indium tantalum niobium oxide (In2TaNbO8) [No. 3] | LAK (remark: doubtful) | conduction-band effective mass 1.56 mₑ
potassium aluminum indium antimonide (K2AlInSb2) [No. 8] | DFT-r2SCAN | Voigt–Reuss–Hill shear modulus 9.66 GPa | Young's modulus (Voigt–Reuss–Hill average) 25.51 GPa | ν (Hill average) 0.321 | longitudinal sound speed in the polycrystalline material 3.147 km/s | polycrystalline transverse sound velocity 1.615 km/s
calcium bismuth oxide (CaBiO3) [No. 148] | DFT-PBEsol | cell volume per atom 15.0 Å3/atom
2H-NbSe2, +2% axial strain along [11-20] at fixed cross-section | GFN1-xTB (tight binding) (remark: doubtful: this method may have relaxed the cell to another structure than the given one) | density of states within about 0.2 eV of the Fermi energy 1.196 states/eV per atom | total energy per atom referenced to zero strain -36.88 meV atom⁻¹ | longitudinal stress in uniaxial tension (+) or compression (−) -4.045 GPa
fct FePt | LAK (remark: not the ground state) | density of states within about 0.4 eV of the Fermi energy 0.773 states/eV per atom | maximum site-projected spin moment 3.471 Bohr magnetons [experimental value: ordered moment 2.8 μB (for Fe, by neutron diffraction, on a bulk sample)]
3R-CuO2Sc, (0001) biaxial strain, ε = +4.5% | DFT-HSE06 | a-axis lattice constant 3.374 Å | cell length c 16.72 Å | volumetric mass density 4.245 g/cc | ⟨d_NN⟩ 1.915 Å | shortest bond length from Sc to its first coordination sphere 2.170 Å | longest Sc–neighbour distance in the first coordination sphere 2.170 Å [experimental value: unstrained CuO2Sc (3-layer polytype, R-3m): a = 3.22, c = 17.1 Å (powder)]
barium tin oxide (Ba6SnO8) [No. 225], (001) biaxial strain, ε = +1.5% | DFT-HSE06 | cell volume per atom 21.1 Å3/atom
Ca2MnO2SSeZn [No. 156] | SOGGA (remark: doubtful: it includes the strain energy of another functional's geometry) | formation energy per atom -1.72 eV per atom
Cd3MgS3Te [No. 156] | DFT (LDA) (remark: doubtful: the gap is so narrow that the bands may be crossed or inverted) | theoretical smallest direct gap 0.023 eV
Zr2V2CN3 [Cmmm], on the lattice of Ti2V2CN3 | DFT (LDA) | density of states within about 0.2 eV of the Fermi energy 0.480 states/eV per atom
intermetallic Pt2In [No. 194], (0001) biaxial strain, ε = -1% | DFT-HSE06 | theoretical VBM–CBM gap 0.00 eV
hafnium iron gold silicide (HfFeAuSi2) [No. 119] | DFT-r2SCAN | C33 328.6 GPa | C44 60.69 GPa | ν (Hill average) 0.317 | longitudinal sound speed in the polycrystalline material 5.158 km/s | polycrystalline transverse sound velocity 2.670 km/s | Debye temperature (elastic) 362.0 K
Ca2GeO6Ti [No. 87] | GW (G0W0 from PBEsol) | photon energy at which the absorption coefficient reaches 10 μm⁻¹ 5.575 eV | reflectance R at λ = 589 nm 11.90 % | n at 589 nm 2.053 | k at 589 nm 0.000 | n at 193 nm 2.114 | k at 193 nm 1.306
intermetallic Fe2PtNi9 [No. 123] | DFT-PBEsol | cell volume per atom 11.0 Å3/atom
FeSCl7 [P1] | rev-vdW-DF2 | formation energy per atom -0.60 eV per atom
titanium ruthenium rhodium boride (TiRuRhB) [No. 216] | DFT-r2SCAN | formation energy per atom -0.41 eV per atom
As4O7S [No. 2], external pressure of 6 GPa | r2SCAN+D3(BJ) (remark: doubtful) | direction-averaged hole mass m_h (harmonic mean) 1.162 mₑ
C6H2Br2N2O [No. 19], external pressure of 3 GPa | DFT (LDA) (remark: doubtful) | direction-averaged hole mass m_h (harmonic mean) 5.019 mₑ
post-aragonite CCaO3 | DFT-HSE06 (remark: doubtful) | conduction-band effective mass 3.54 mₑ
Ca3Ag3As2Sb [P-62m] | DFT-r2SCAN | formation energy per atom -0.88 eV per atom
α-CO [No. 198] | rev-vdW-DF2 | a-axis lattice constant 5.523 Å | volumetric mass density 1.104 g/cc | ⟨d_NN⟩ 1.142 Å | shortest interatomic distance involving C 1.142 Å [experimental value: a = 5.64 Å (X-ray diffraction), density 1.028 g/cm³ (α, 21 K)]
C5HfNb2Si2 [No. 160] | DFT-PBEsol | cell volume per atom 12.8 Å3/atom
hafnium vanadium antimonide (HfVSb) [No. 139], +1% biaxial strain in (110), no Poisson relaxation | PBEsol+DMFT | largest paramagnetic-state d-shell local moment at long times 0.264 Bohr magnetons | largest instantaneous d-electron local moment 1.861 Bohr magnetons | effective mass enhancement 1.236
Ga2AlP3 [Cm] | mBJ (remark: doubtful) | conduction-band effective mass 0.37 mₑ
BO5PPb [No. 152], (10-10) biaxial strain, ε = +1.2% | PET-OMat-S (machine-learned potential) | cell volume per atom 12.5 Å3/atom [experimental value: unstrained BO5PPb (P3121): volume 11.55 Å³/atom (diffraction)]
intermetallic VMo2 [No. 164] | GW (G0W0 from PBEsol) | theoretical VBM–CBM gap 0.00 eV
barium strontium silicide (BaSrSi4) [No. 191] | DFT-PBEsol | formation energy per atom -0.40 eV per atom
lanthanum rhodium phosphide (LaRhP) [No. 194] | DFT-r2SCAN | compression modulus 122 GPa
As3H4MnNS6 [No. 146] | DFT-HSE06 | maximum site-projected spin moment 4.553 Bohr magnetons
Pb5SiO8 [P-1] | rev-vdW-DF2 (remark: doubtful) | direction-averaged hole mass m_h (harmonic mean) 1.144 mₑ
aluminum sulfide (Al5S6) [No. 12] | DFT-r2SCAN | average Al-site bond length (6 nearest neighbors) 2.498 Å
GeSi2Ti5 [No. 140] | SevenNet-0 (machine-learned potential) (remark: without LO-TO splitting) | highest Γ-point phonon frequency 422 cm-1